DFT results

Zr3Ti4N7 (space group Immm) by LAK → DOS within ~0.4 eV of E$_F$ 0.393 states/eV per atom
(11-20) GeSiCSn surface (space group R3m), d$_{slab}$ = 5.6 Å by DFT (PBEsol) → DOS within ~0.2 eV of E$_F$ 0.430 states/eV per atom
Sb$_4$S$_3$Se$_3$, two-dimensional (2D) nanosheet by r2SCAN+rVV10 → VBM depth below vacuum 5.40 eV
VWNb$_2$O$_8$ (space group P2/m) by DFT (LDA) → a-axis length 4.791 angstrom, lattice parameter b 2.814 angstrom, length of lattice vector c 9.583 angstrom, ρ 7.050 g cm⁻³, mean nearest-neighbour distance 1.945 angstrom, β (conventional cell) 90.24 °
MoAsI (space group R3m), sheet, 3 layers by PBE+D3(BJ) → calculated band gap 0.00 eV
karrooite (MgTi2O5) (space group Cmcm) by DFT (PBEsol) → ΔE$_f$ -3.10 eV per atom; vs expt.: formation enthalpy -2508.1 kJ/mol (298 K)
SnZnBr$_6$ (space group R3), two-dimensional (2D) nanosheet, 3-layer by PET-OMAD-S+D3(BJ) (machine-learned potential) → energy of cleavage 0.32 J/m2
MgCaF$_4$ (space group I4$_1$md), Au$_\text{Ca}$, on 1 of 4 sublattice sites by SCAN → calculated max. energy gap near E$_F$ 2.075 eV, calculated highest occupied to lowest unoccupied eigenvalue gap 1.460 eV
trigonal Te (space group P3$_2$21), Sb$_\text{Te}$, 5.56% Sb-doped by PBE+D3 → calculated highest occupied to lowest unoccupied eigenvalue gap 0.000 eV
SnGeSi (space group P-3m1), P$_\text{Si}$, 25% P-doped by DFT (PBE) (remark: doubtful) → DOS within ~0.4 eV of E$_F$ 0.145 states/eV per atom
CdMg$_3$CaO$_5$ (space group Imm2) by DFT (PBEsol) (remark: doubtful) → m$_h$* (harmonic average over directions) 1.918 mₑ
Bi$_3$Se$_4$ (space group R-3m), two-dimensional (2D) nanosheet, 1-layer slab by PBE+D4 → calculated band gap 0.00 eV
CaCu5-type Ni$_5$Y by DFT (LDA) (remark: doubtful) → ΔE$_f$ -0.35 eV per atom; vs expt.: formation enthalpy -204 kJ/mol, or -0.353 eV/atom (298 K, aluminium solution calorimetry)
(100) GaKF$_4$ surface (space group I-4m2), d$_{slab}$ = 7.4 Å by hybrid DFT (HSE06) → VBM depth below vacuum 10.27 eV
(010) NbTaO$_5$ surface (space group Cm), d$_{slab}$ = 9.6 Å by hybrid DFT (HSE06) → calculated E$_g$^dir 3.640 eV
(100) WTi surface (space group Cmmm), d$_{slab}$ = 6.3 Å by MACE-MPA-0 (machine-learned potential) → specific surface energy 2.52 J/m2
Na3PS4 (space group I-43m), (001) surface, 17.3 Å film by PBE0@PBE → VBM depth below vacuum 6.81 eV
Ag3Li2Cd (space group P-3m1) by DFT (PBEsol) → calculated band gap 0.00 eV
(10-10) Al$_6$As$_5$P surface (space group P31m), d$_{slab}$ = 12.0 Å by WC → VBM depth below vacuum 5.34 eV
AuCuSb (space group Pmm2), neutral Sb interstitial, 24-atom cell by DFT (r2SCAN) → DOS within ~0.4 eV of E$_F$ 0.331 states/eV per atom
GeP3 (space group R-3m), (10-11) surface, 5.1 Å film by DFT (PBE) → work function Φ 4.11 eV
(110) NbN surface (space group I4$_1$md), d$_{slab}$ = 4.1 Å by hybrid DFT (HSE06) (remark: doubtful) → work function Φ 2.64 eV; vs expt.: NbN (phase not stated): work function 3.92 eV
Sb$_2$S$_3$ (space group R-3m), two-dimensional (2D) nanosheet, 1-layer slab by PBE+D3(BJ) → calculated band gap 0.75 eV; vs expt.: bulk Sb2S3 (orthorhombic stibnite, Pnma): band gap 1.7 eV (single crystal, optical absorption)
PtSi, (010)-oriented slab, thickness ≈ 7 Å, Pd substituted for the outermost Pt by DFT (PBEsol) → DOS within ~0.2 eV of E$_F$ 0.388 states/eV per atom